Computed values

Pb5GeO8 [P-1] by DFT-HSE06 -> calculated band gap 3.31 eV
Ti2CuAl [P21/m], +1.2% uniaxial strain along [100] by PET-MAD-S 1.6 (machine-learned potential) -> volume 15.2 Å³ per atom
Sr2AuBiO6 [C2/m] by MACE-MPA-0 (machine-learned potential) -> energy of formation -1.72 eV per atom
In2Ga4AlP7 [R3m] by PET-OMAD-S (machine-learned potential) -> lowest optical phonon at the zone centre (negative if imaginary) 33.40 cm⁻¹
Hf6NO [R-3], at 3 GPa by DFT-r2SCAN -> lattice constant a 5.526 Å, lattice constant c 15.37 Å, density 13.49 g/cm³, mean distance to the nearest neighbour 2.215 Å, shortest distance from O to its first shell of neighbours 2.242 Å, longest distance from O to its first shell of neighbours 2.242 Å
TaPt2 [Fd-3m] by DFT-PBEsol -> lowest optical phonon at the zone centre (negative if imaginary) -78.01 cm⁻¹
V4Mo3Ni [P4/mmm] by DFT-PBEsol -> net moment 0.06 μB per atom
CuZnHgBSe4 [I-4] by TASK -> calculated smallest direct gap 0.865 eV
ordered CaNiSi0.75Ge0.25 [R3], +4.5% biaxial strain in the (0001) plane, other dimensions held by DFT-PBEsol -> density of states within about 0.4 eV of the Fermi level 0.423 states/eV per atom, energy relative to the unstrained cell 39.30 meV/atom, mean in-plane stress, positive in tension 6.653 GPa
Mg2Sc6O [Fm-3m], -3.6% biaxial strain in the (001) plane by DFT-r2SCAN -> density 3.074 g/cm³, mean distance to the nearest neighbour 2.406 Å, shortest distance from Mg to its first shell of neighbours 3.102 Å, longest distance from Mg to its first shell of neighbours 3.213 Å, strain normal to the (001) plane 3.288 %
C40H24S2 [P-1], at 2 GPa by HSE06+D3(BJ) -> calculated smallest direct gap 1.030 eV [expt.: C40H24S2 (P-1): optical gap 1.81 eV (film, UV-vis absorption onset)]
xenon [P63/mmc] by r²SCAN+D3(BJ) (remark: doubtful: two programs disagree under rVV10) -> volume 61.1 Å³ per atom
scandium(III) sulfide [Fddd], at 0.5 GPa by DFT-PBEsol (remark: doubtful) -> mean electron mass 0.40 electron masses
Na2PbI4 [Imma], Imma order with 62% unlike pairs by DFT-r2SCAN -> mean electron mass 0.21 electron masses
ordered InSe0.5S0.5 [P2/m] by DFT (LDA) (remark: doubtful) -> mean electron mass 0.27 electron masses
C4N5Te3 [P-1] by HSE06+D3(BJ) -> density of states within about 0.4 eV of the Fermi level 0.161 states/eV per atom